DFT results

HfFeAl5 [P4/mmm], -3.6% biaxial strain in the (110) plane
functional: DFT-LDA
remark: doubtful: the average over energy may be far from the value at the Fermi level itself, and can even change the other way
D(E) averaged from about 0.2 eV below to about 0.2 eV above EF: 0.372 states/eV per atom

isoferroplatinum (FePt₃), +1.6% (001) biaxial strain
functional: SCAN+rVV10
remark: not the ground state
D(E) averaged from about 0.2 eV below to about 0.2 eV above EF: 0.806 states/eV per atom
average electron speed at the Fermi level: 4.166 10⁵ m/s
spin polarisation in the vicinity of the Fermi level: -19.85 %
largest local spin magnetic moment μ_spin: 3.521 μ_B
E_strain: 6.927 meV per atom
mean in-plane normal stress in the tension-positive convention: 4.715 GPa
experimental value: FePt3 (Pm-3m): ordered moment = 3.3 μB (for Fe, in the phase with alternating ferromagnetic (110) sheets, on a bulk sample)

palladosilicide (palladium silicide), -3% (112̄0) biaxial strain
functional: HISS
D(E) averaged from about 0.2 eV below to about 0.2 eV above EF: 0.149 states/eV per atom
E_strain: 14.20 meV per atom
mean in-plane normal stress in the tension-positive convention: -5.654 GPa

tetragonal La₃Mn₂N₃P₂ [I4/mmm, No. 139]
functional: PBEsol+SOC
D(E) averaged from about 0.2 eV below to about 0.2 eV above EF: 0.312 states/eV per atom
largest local spin magnetic moment μ_spin: 1.682 μ_B
magnitude of the largest atomic orbital magnetic moment: 0.017 μ_B

orthorhombic HfRh₅ [Cmmm, No. 65]
functional: rev-vdW-DF2
D(E) averaged from about 0.2 eV below to about 0.2 eV above EF: 1.143 states/eV per atom

rhombohedral HfTiMoS₆ [R3, No. 146]
functional: mBEEF
D(E) averaged from about 0.2 eV below to about 0.2 eV above EF: 0.319 states/eV per atom
spin polarisation in the vicinity of the Fermi level: 99.73 %
largest local spin magnetic moment μ_spin: 1.630 μ_B

tetragonal BaMg₂Ge₂ [I4/mmm, No. 139]
functional: LDA+U+SOC
D(E) averaged from about 0.2 eV below to about 0.2 eV above EF: 0.362 states/eV per atom

monoclinic ZrSnSe₂Te₂ [P2/m, No. 10], keeping the TiSnSe₂Te₂ lattice
functional: PBEsol+SOC
D(E) averaged from about 0.2 eV below to about 0.2 eV above EF: 0.463 states/eV per atom

cubic TiCo₄Pt [F4̄3m, No. 216]
functional: mBEEF
remark: doubtful
D(E) averaged from about 0.2 eV below to about 0.2 eV above EF: 1.049 states/eV per atom
spin polarisation in the vicinity of the Fermi level: -62.28 %
largest local spin magnetic moment μ_spin: 1.765 μ_B

trigonal HfMoSi₂C₄ [P3m1, No. 156]
functional: GGA-PBEsol
D(E) averaged from about 0.2 eV below to about 0.2 eV above EF: 0.314 states/eV per atom

Mn5Ni [Pmmm]
functional: TASK
D(E) averaged from about 0.2 eV below to about 0.2 eV above EF: 1.083 states/eV per atom

hexagonal CdSc₂HfO₆ [P6̄m2, No. 187]
functional: M11-L
D(E) averaged from about 0.2 eV below to about 0.2 eV above EF: 0.103 states/eV per atom

trigonal Pt₃SSe₂Te₃ [P3m1, No. 156]
functional: DFT-LDA
D(E) averaged from about 0.2 eV below to about 0.2 eV above EF: 0.337 states/eV per atom

rhombohedral CrB₂ (chromium diboride) [R3̄m, No. 166], -2.4% (101̄0) biaxial strain
functional: HSE
D(E) averaged from about 0.2 eV below to about 0.2 eV above EF: 0.196 states/eV per atom

tetragonal MgPt₄PdSb [P4/mmm, No. 123]
functional: optB86b-vdW
D(E) averaged from about 0.2 eV below to about 0.2 eV above EF: 0.379 states/eV per atom

cubic TiSb (titanium monoantimonide) [P2₁3, No. 198]
functional: optB88-vdW
D(E) averaged from about 0.2 eV below to about 0.2 eV above EF: 0.553 states/eV per atom

tetragonal ordered NiS₀.₅Se₀.₅ [P4̄m2, No. 115], keeping the Pt₂SSe lattice
functional: r²SCAN
remark: doubtful: the cells may be in different spin or electronic states, so their differences needn't come from the stated change
D(E) averaged from about 0.2 eV below to about 0.2 eV above EF: 0.670 states/eV per atom
average electron speed at the Fermi level: 2.099 10⁵ m/s

orthorhombic Mn₅CuGe₂ [Amm2, No. 38]
functional: GGA-PBEsol
D(E) averaged from about 0.2 eV below to about 0.2 eV above EF: 0.814 states/eV per atom
spin polarisation in the vicinity of the Fermi level: 29.66 %
largest local spin magnetic moment μ_spin: 1.930 μ_B

cubic IrPd₃ [Pm3̄m, No. 221]
functional: rMS-RPBEl
D(E) averaged from about 0.2 eV below to about 0.2 eV above EF: 1.264 states/eV per atom

NbAg3 [P4/nmm], -0.5% uniaxial strain along [001]
functional: HSE
D(E) averaged from about 0.2 eV below to about 0.2 eV above EF: 0.375 states/eV per atom

Ti2NiZn5 [I4/mmm], +0.5% biaxial strain in the (110) plane
functional: HSE
D(E) averaged from about 0.2 eV below to about 0.2 eV above EF: 0.478 states/eV per atom
E_strain: 0.261 meV per atom
mean in-plane normal stress in the tension-positive convention: 0.658 GPa

orthorhombic Pd₂Pt₆In [Imm2, No. 44], +2.25% (100) biaxial strain
functional: BLYP
D(E) averaged from about 0.2 eV below to about 0.2 eV above EF: 0.994 states/eV per atom

hexagonal Ta₄SnC₂As [P6̄m2, No. 187]
functional: WC
D(E) averaged from about 0.2 eV below to about 0.2 eV above EF: 0.400 states/eV per atom

orthorhombic Ta₂Ir₅Co [Amm2, No. 38], +1% (001) biaxial strain
functional: r²SCAN-L
D(E) averaged from about 0.2 eV below to about 0.2 eV above EF: 0.485 states/eV per atom